We ran PBE+D3 on MgZnO2 in Cmmm (+1.6% biaxial (001) strain at constant perpendicular cell length) (remark: without LO-TO splitting) and found that its ω_max(Γ) is 575 cm^-1. When ThSbTe in P4/nmm is calculated with SevenNet-0 (machine-learned potential), the lowest zone-centre optic mode frequency (negative when imaginary) is 40.76 cm^-1. When HfVO4 in P21/c (+0.8% uniaxial strain parallel to [010]) is calculated with MACE-MPA-0 (machine-learned potential), the volume per atom is 11.6 Å3/atom. We ran DFT (r2SCAN) on SnGe6Pb in Pm (+2% biaxial (100) strain at constant perpendicular cell length) (remark: doubtful) and found that its density of states within about 0.2 eV of the Fermi energy is 0.089 states/eV per atom. We ran DFT-PBE on YAlO3 in R-3c and found that its mh* (harmonic average over directions) is 0.943 mₑ. We ran DFT-PBEsol on Rb4GaVF12 in P-3m1 (+1.5% uniaxial strain parallel to [0001]) (remark: doubtful) and found that its computed VBM–CBM gap is 1.27 eV. When simple cubic silicon is calculated with DFT-PBEsol, the volume per atom is 15.9 Å3/atom. In experiments on Si (Fd-3m), the volume is 20.02 Å³/atom (298 K, diffraction). When Ba3TaTi2O9 in P4/mmm (shear strain of +3.38% between the [100] and [001] directions) is calculated with DFT (r2SCAN), the average distance from each atom to its closest neighbor is 2.146 Å, the shortest Ba–neighbor distance in the first coordination shell is 2.726 Å and the d_max from Ba to its first coordination shell is 3.016 Å. We ran DFT-PBEsol on rutile SnO2 in P42/mnm (+1% biaxial strain in the (001) plane) and found that its unit cell dimension a is 4.821 Å, its c lattice constant is 3.195 Å, its mass density is 6.741 g/cm³, its average distance from each atom to its closest neighbor is 2.073 Å, its shortest O–neighbor distance in the first coordination shell is 2.073 Å and its d_max from O to its first coordination shell is 2.088 Å. Measurements on unstrained SnO2 (tetragonal, P42/mnm) find a = 4.737, c = 3.185 Å and a density of 6950 kg/m³ (293 K). When Pb2SnSe2Te in I4/mmm is calculated with DFT (LDA), the volume per atom is 28.5 Å3/atom. When FePt2Ni9 in P4/mmm (+1% uniaxial strain parallel to [001]) is calculated with PET-OMat-S (machine-learned potential), the ΔE vs. the undeformed cell is 0.581 meV/atom and the σ_uniaxial (tensile > 0) is 1.597 GPa. When GaAlN2 in P3m1 (biaxial ε∥ = -1.6%, (0001) plane) is calculated with DFT-PBEsol, the mh* (harmonic average over directions) is 0.656 mₑ, the ΔE vs. the undeformed cell is 8.159 meV/atom and the mean in-plane normal stress in the tension-positive convention is -7.524 GPa. We ran PET-OMat-S (machine-learned potential) on titanium disilicide in Immm and found that its formation energy is -0.39 eV per atom. Experiment gives TiSi2 (Fddd) a formation enthalpy of -42.9 kcal/mol (298 K). We ran vdW-DF-C09 on Ba2ZrTiO6 in Amm2 and found that its volume per atom is 13.9 Å3/atom. We ran DFT-PBE on NaScTi2O6 in P4/mmm (remark: doubtful: it includes the strain energy of another functional's geometry) and found that its formation energy is -2.75 eV per atom. When Sc2Zn2CP2 in P-6m2 (biaxial ε∥ = -3.6%, (0001) plane) is calculated with PW91 (remark: doubtful: it includes the strain energy of another functional's geometry), the ΔE vs. the undeformed cell is 32.26 meV/atom.